Computed values

DFT-PBEsol gives a neutral vacancy on the Sb sublattice in Zr2Sb (No. 139) (supercell size: 30 atoms, chemical potential limit: Zr-rich) a formation enthalpy of 2.3 eV.
DFT-HSE06 predicts that a neutral vacancy on the P sublattice in Ti6BP2 (No. 189) (27-atom supercell) has an average DOS within approximately ±0.4 eV of the Fermi level of 0.411 states/eV per atom.
PET-OMat-S (machine-learned potential) gives La3RuIn (P63/mmc) (remark: without LO-TO splitting) a highest Γ-point phonon frequency of 161 cm⁻¹.
DFT-r2SCAN predicts that TiPdSi (No. 62) has an a-axis length of 6.338 Å, a b-axis lattice constant of 3.771 Å and a c-axis length of 7.394 Å. Experiment gives TiPdSi (Pnma) a = 6.324, b = 3.779, c = 7.394 Å (quoted from experiment, on the paper's own axes).
DFT-r2SCAN gives ordered Hf0.5Ti0.5Nb2Ga3 (No. 12) an average DOS within approximately ±0.4 eV of the Fermi level of 0.442 states/eV per atom and a ΔH_mix relative to TiNb2Ga3 (Cmmm) and HfNb2Ga3 (Cmmm) of 6.855 meV per atom.
rVV10 gives a neutral F interstitial in V2Te9 (No. 15) (44-atom supercell) (remark: doubtful: the run may have ended in a false, metastable or unconverged electronic or spin state) a net μ_spin per cell of 3.006 μB.
PBEsol+DMFT predicts that the (001) surface of Rh2MoO6 (No. 136) (film thickness 13.5 Å) has a maximum long-time d-shell magnetic moment in the paramagnetic phase of 0.053 μB and a largest instantaneous d-electron local moment of 1.542 μB.
DFT-r2SCAN predicts that a neutral vacancy on the Se sublattice (site 4 of 4) in Zn3SSe2 (No. 8) (36-atom supercell, referenced to the pure elements) has a formation enthalpy of 3.8 eV.